Computed values

LDA gives TaAl [P21/m] a density of electronic states g(E) within roughly 0.2 eV on either side of the Fermi level of 0.494 states/eV per atom and an avg. Fermi velocity vF of 4.280 10⁵ m/s. HSE predicts that Nb4Mo [I4/m] has a density of electronic states g(E) within roughly 0.2 eV on either side of the Fermi level of 0.956 states/eV per atom, an isotropic shear modulus μ (Hill approximation) of 28.18 GPa, a Hill Young's modulus EH of 80.66 GPa, an elastic constant C11 of 251.3 GPa, an elastic constant C12 of 169.2 GPa and an elastic constant C13 of 157.2 GPa. LDA gives Hf4FeNi [P4/mmm] a density of electronic states g(E) within roughly 0.2 eV on either side of the Fermi level of 1.111 states/eV per atom. BLYP predicts that 2H-Au has a density of electronic states g(E) within roughly 0.2 eV on either side of the Fermi level of 0.298 states/eV per atom. r²SCAN predicts that Ti3Ag2NiGaAl2 [Amm2] has a density of electronic states g(E) within roughly 0.2 eV on either side of the Fermi level of 0.646 states/eV per atom. r²SCAN gives bcc K (biaxial ε∥ = +1%, (001) plane) a density of electronic states g(E) within roughly 0.2 eV on either side of the Fermi level of 0.710 states/eV per atom, an avg. Fermi velocity vF of 8.881 10⁵ m/s, a direction-averaged ωp of 4.231 eV, a basal-plane Drude plasma energy ħω_p of 4.234 eV, a c-axis Drude plasma frequency of 4.227 eV and an orientationally averaged ρλ figure of merit of 23.01 10⁻¹⁶ Ω m². In the lab, unstrained K (Im-3m) shows a plasma energy of 3.9 eV and a plasma energy of 3.84 eV (300 K, extrapolated from infrared, Drude fit from infrared). SCAN+rVV10 gives Pt2Au [I4/mmm] (constrained to the Pt2Pd lattice) a density of electronic states g(E) within roughly 0.2 eV on either side of the Fermi level of 1.064 states/eV per atom and an avg. Fermi velocity vF of 4.359 10⁵ m/s. optB88-vdW gives TaW3B4 [Pmm2] a density of electronic states g(E) within roughly 0.2 eV on either side of the Fermi level of 0.358 states/eV per atom. rVV10 gives ordered In0.5Al0.25Ga0.25Se [I-42m] a density of electronic states g(E) within roughly 0.2 eV on either side of the Fermi level of 0.041 states/eV per atom. r²SCAN predicts that LaNiGe3 [I4mm] has a density of electronic states g(E) within roughly 0.2 eV on either side of the Fermi level of 0.232 states/eV per atom. TPSS predicts that Ta3W2Ru [P4/mmm] has a density of electronic states g(E) within roughly 0.2 eV on either side of the Fermi level of 0.516 states/eV per atom. OFR2 predicts that CaIrGe2 [R-3m] has a density of electronic states g(E) within roughly 0.2 eV on either side of the Fermi level of 0.566 states/eV per atom and an avg. Fermi velocity vF of 4.235 10⁵ m/s. LDA gives MnCu4In [F-43m] (+3% uniaxial strain along [110], other dimensions held) a density of electronic states g(E) within roughly 0.2 eV on either side of the Fermi level of 0.316 states/eV per atom, a DOS spin polarization near EF of 33.90 % and a max. atomic spin moment ms of 3.740 μB. Measurements on unstrained MnCu4In (P63mc) find an ordered moment of 4.5 μB (for Mn, at 22 K, by neutron diffraction). WC predicts that Hf3PtCu2 [P4/mmm] has a density of electronic states g(E) within roughly 0.2 eV on either side of the Fermi level of 0.924 states/eV per atom. rMS-RPBEl gives MgLaRu2Ge2 [P4mm] a density of electronic states g(E) within roughly 0.2 eV on either side of the Fermi level of 0.401 states/eV per atom. LDA predicts that NiCoO2 [R-3m] has a density of electronic states g(E) within roughly 0.2 eV on either side of the Fermi level of 0.596 states/eV per atom and an avg. Fermi velocity vF of 2.016 10⁵ m/s. r2SCAN+SOC predicts that Ti3NbCN3 [P4/mmm] (constrained to the Ti3HfCN3 lattice) has a density of electronic states g(E) within roughly 0.2 eV on either side of the Fermi level of 0.404 states/eV per atom. GGA-PBEsol predicts that D019 MoCo3 has a density of electronic states g(E) within roughly 0.2 eV on either side of the Fermi level of 0.823 states/eV per atom, a DOS spin polarization near EF of 0.78 % and a max. atomic spin moment ms of 0.315 μB. r2SCAN+SOC predicts that NbNi2Ga [Fm-3m] (constrained to the VNi2Ga lattice) has a density of electronic states g(E) within roughly 0.2 eV on either side of the Fermi level of 0.506 states/eV per atom and a max. atomic spin moment ms of 0.003 μB. r²SCAN predicts that Hf3ZrCN3 [P3m1] has a density of electronic states g(E) within roughly 0.2 eV on either side of the Fermi level of 0.237 states/eV per atom. v2-sregTM gives NbV3C4 [Pmm2] a density of electronic states g(E) within roughly 0.2 eV on either side of the Fermi level of 0.649 states/eV per atom. PBEsol+D3 gives Cu3AsS4 [P-43m] (biaxial ε∥ = +1.6%, (001) plane) a density of electronic states g(E) within roughly 0.2 eV on either side of the Fermi level of 0.296 states/eV per atom, a ΔE vs. the undeformed cell of 2.262 meV atom⁻¹ and a direction-averaged in-plane stress σip (positive for tension) of 1.313 GPa. LDA gives Mg3Sc4Ti [P4/mmm] a density of electronic states g(E) within roughly 0.2 eV on either side of the Fermi level of 1.235 states/eV per atom. LDA predicts that PdAg [Pmmn] (on the lattice of AuAg) has a density of electronic states g(E) within roughly 0.2 eV on either side of the Fermi level of 0.633 states/eV per atom and an avg. Fermi velocity vF of 3.618 10⁵ m/s. BEEF-vdW gives Ti2BN [Cmcm] (applied [100]–[010] shear of +2.25%) a density of electronic states g(E) within roughly 0.2 eV on either side of the Fermi level of 0.377 states/eV per atom, a ΔE vs. the undeformed cell of 2.074 meV atom⁻¹ and a shear stress component of 3.009 GPa. WC predicts that BaPtGaSn2 [I4mm] has a density of electronic states g(E) within roughly 0.2 eV on either side of the Fermi level of 0.337 states/eV per atom. MS-B86bl predicts that Sc2RuIn [P4/mmm] (under an applied pressure of 1.5 GPa) has a density of electronic states g(E) within roughly 0.2 eV on either side of the Fermi level of 0.340 states/eV per atom and an avg. Fermi velocity vF of 5.729 10⁵ m/s. HSE predicts that CdBi4Sb4Se [R3m] (constrained to the CdIn4Sb4Se lattice) has a density of electronic states g(E) within roughly 0.2 eV on either side of the Fermi level of 0.451 states/eV per atom. HSE gives TiNb2RuN2 [Imm2] (constrained to the TiMo2RuN2 lattice) a density of electronic states g(E) within roughly 0.2 eV on either side of the Fermi level of 0.322 states/eV per atom. PBEsol+SOC gives CoCuSn2 [I-4m2] a density of electronic states g(E) within roughly 0.2 eV on either side of the Fermi level of 0.645 states/eV per atom, a max. atomic spin moment ms of 0.798 μB and a maximum absolute local orbital moment of 0.082 μB. r2SCAN+rVV10+SOC gives HfCuAl [P-6m2] a density of electronic states g(E) within roughly 0.2 eV on either side of the Fermi level of 0.519 states/eV per atom. LDA (VWN) gives BaAu2Ga2 [I4/mmm] a density of electronic states g(E) within roughly 0.2 eV on either side of the Fermi level of 0.573 states/eV per atom.